DFT results

When the neutral Bi vacancy (site 1 of 3) in Bi3SbSeTe5 (Cm) (supercell of 30 atoms) is calculated with HSE06+D3(BJ), the calculated gap between filled and empty levels is 0.000 eV.
We ran r²SCAN on the neutral La vacancy in Sn3AlIr4La2 (P-4m2) (supercell of 30 atoms) and found that its density of states within about 0.4 eV of the Fermi level is 0.569 states/eV per atom.
We ran PBEsol on the neutral Ir vacancy in Ir4CaSi2 (P42/mnm) (supercell of 28 atoms) and found that its density of states within about 0.4 eV of the Fermi level is 0.617 states/eV per atom.
When As incorporated on the N sublattice in NbSrNO2 (P4mm) (1 in every 8 substituted) is calculated with HSE06 (remark: doubtful: it includes the strain energy of another functional's geometry), the substitution energy is 2.22 eV.
We ran r²SCAN on the (11-20) facet of Sc3Sb2S (P-3m1) (film 3.9 angstroms in thickness) and found that its density of states within about 0.2 eV of the Fermi level is 0.535 states/eV per atom.
We ran r2SCAN+D3(BJ) on a sheet of Sn3GeS4Se4 (Pm) (2 layers) and found that its calculated band gap is 0.79 eV.
When the neutral Ge vacancy in ZrSnGe2O7 (C2) (supercell of 33 atoms) is calculated with HSE06, the calculated widest gap near the Fermi level is 3.225 eV and the calculated gap between filled and empty levels is 3.225 eV.
When ordered RbLiSe0.5Te0.5 (P4mm) is calculated with PET-OMat-S (machine-learned potential), the volume is 30.1 Å³ per atom.
When the neutral Pd vacancy (site 2 of 3) in InZn3Pd4La2 (P-4m2) (30-atom supercell, referenced to the pure elements) is calculated with r²SCAN, the formation energy is 1.29 eV.
When InGeBr3 (P-1) is calculated with PBEsol, the lattice constant a is 7.141 Å, the lattice constant b is 7.141 Å and the lattice constant c is 8.467 Å.
When the (11-20) facet of InCdTlBr6 (P312) (film 10.5 angstroms in thickness) is calculated with LDA (remark: doubtful: it includes the strain energy of another functional's geometry), the surface energy is 0.24 J/m².
We ran HSE06 on Ag3Te (Pm-3m) (remark: doubtful) and found that its density of states within about 0.4 eV of the Fermi level is 0.189 states/eV per atom.
We ran HISS on a sheet of AgBrCl (Cm) (1L) (remark: doubtful) and found that its work function is 6.93 eV.
When the neutral S vacancy in Pd5ScS (P4/mmm) (28-atom supercell, referenced to the pure elements) is calculated with r²SCAN, the formation energy is 1.37 eV.
We ran r2SCAN+rVV10 on the (100) facet of FeMnBaAs2 (I-4m2) (film 7.9 angstroms in thickness) (remark: doubtful: it includes the strain energy of another functional's geometry) and found that its surface energy is 0.98 J/m².
When the (110) surface of In2GeTe (I-42d) (6.8 Å film) is calculated with HSE06, the calculated smallest direct gap is 1.019 eV.
We ran r²SCAN on Mo2W3NbC3 (P3m1) and found that its density of states within about 0.4 eV of the Fermi level is 0.420 states/eV per atom.
When Si incorporated on the Ti sublattice in monoclinic barium orthotitanate (1 in every 4 substituted) is calculated with PBEsol, the calculated widest gap near the Fermi level is 4.252 eV and the calculated gap between filled and empty levels is 4.252 eV.
We ran OFR2 on Pb substituting for Ti in Ti3Pt (Pm-3n) (1 in 24) (remark: doubtful: it includes the strain energy of another functional's geometry) and found that its substitution energy is 1.14 eV.
When the (110) facet of Zr6C5 (C2/m) (film 4.7 angstroms in thickness) is calculated with PET-MAD-S 1.6 (machine-learned potential), the surface energy is 2.71 J/m².
We ran PBEsol on Al2ScYN4 (R3m) and found that its elastic constant C33 is 480.1 GPa, its elastic constant C44 is 137.6 GPa, its Poisson's ratio (Hill average) is 0.237, its longitudinal speed of sound in a polycrystal is 9.016 km/s, its transverse speed of sound in a polycrystal is 5.290 km/s and its elastic Debye temperature is 797.2 K.
When the neutral Ir vacancy in IrMoSi (Pnma) (24-atom supercell, referenced to the pure elements) is calculated with r2SCAN-L (remark: doubtful: it includes the strain energy of another functional's geometry), the formation energy is 1.87 eV.
We ran r2SCAN+rVV10 on SnNi2Zr (P63/mmc) and found that its volume is 15.7 Å³ per atom. Experiment gives SnNi2Zr (Fm-3m) a volume of 15.38 Å³/atom (diffraction).
When NiCs2H4 (I4/mmm) is calculated with HSEsol, the calculated band gap is 2.71 eV.
We ran r²SCAN on the neutral Sb vacancy in RhZr6Sb2 (P31m) (supercell of 27 atoms) and found that its mean outward shift of the defect site's first shell of neighbours is 0.002 Å and its largest shift of a host atom is 0.089 Å.
We ran HSE06+D3(BJ) on the neutral Zn vacancy in ZnC (P-3m1) (supercell of 36 atoms) and found that its density of states within about 0.4 eV of the Fermi level is 0.138 states/eV per atom.
When yttrium monosilicide (P21/m) is calculated with r²SCAN, the density of states within about 0.4 eV of the Fermi level is 0.491 states/eV per atom, the shear modulus (Hill average) is 70.32 GPa, the Young's modulus (Hill average) is 168.6 GPa, the Poisson's ratio (Hill average) is 0.199, the longitudinal speed of sound in a polycrystal is 6.467 km/s and the transverse speed of sound in a polycrystal is 3.966 km/s.
When a sheet of ZnSbI (Cmcm) (1L) is calculated with HSE12+SOC, the electron affinity is 3.71 eV.
When La2LuNbO7 (Ama2) is calculated with SevenNet-0 (machine-learned potential) (remark: doubtful: the cell and its end members may not have kept one structure), the energy of mixing from La3NbO7 and Lu3NbO7 in the Cmcm structure is -17.95 meV/atom.
We ran PBEsol on Pb4GeTe5 (I4) and found that its shear modulus (Hill average) is 25.34 GPa, its Young's modulus (Hill average) is 63.34 GPa, its elastic constant C11 is 111.6 GPa, its elastic constant C12 is 20.41 GPa and its elastic constant C13 is 4.37 GPa.
We ran PBEsol on a neutral Ga-on-Sc antisite defect in Ga2CuSc2 (P4/mbm) (30-atom supercell, referenced to the pure elements) and found that its formation energy is 1.41 eV.
When AgCu2Au2Ni4 (Cm) is calculated with PBEsol, the formation energy is 0.10 eV per atom.